r2SCAN meta-GGA gives Ru₂GaGe in Fm3̄m, #225 a ΔH_f of -0.3 eV per atom.
PBEsol+DMFT predicts that CsCl-type TiCo (biaxially strained by +3% in the (110) plane) has a largest lasting magnetic moment of any d shell in the paramagnetic regime of 0.513 Bohr magnetons, a largest equal-time local magnetic moment of any d shell of 1.627 Bohr magnetons and a ratio of the quasiparticle effective mass to the band mass of 1.747.
DFT-LDA predicts that NiPdIn₂ in P4/mmm, #123 has an atomic volume of 16 Å³/atom.
DFT (PBEsol) gives Pd₄CuSi₃ in P4/mmm, #123 a ΔH_f of -0.4 eV per atom.
MACE-MPA-0 (machine-learned potential) gives Nb4Pd in C2/m a ΔH_f of -0.1 eV per atom.
HSE06 hybrid DFT gives YGaBAs₃ in C222₁, #20 a calculated energy gap of 0.8 eV.
DFT (PBEsol) predicts that rhombohedral LaAlO3 in R-3c (+1.2% uniaxial strain along [1-100]) has an atomic volume of 11 Å³/atom. In the lab, unstrained LaAlO3 (R-3c) shows a volume of 10.85 Å³/atom (diffraction).
PBEsol+DMFT predicts that NiInAs in P4/nmm, #129 has a largest lasting magnetic moment of any d shell in the paramagnetic regime of 0.056 Bohr magnetons, a largest equal-time local magnetic moment of any d shell of 0.959 Bohr magnetons and a ratio of the quasiparticle effective mass to the band mass of 1.166.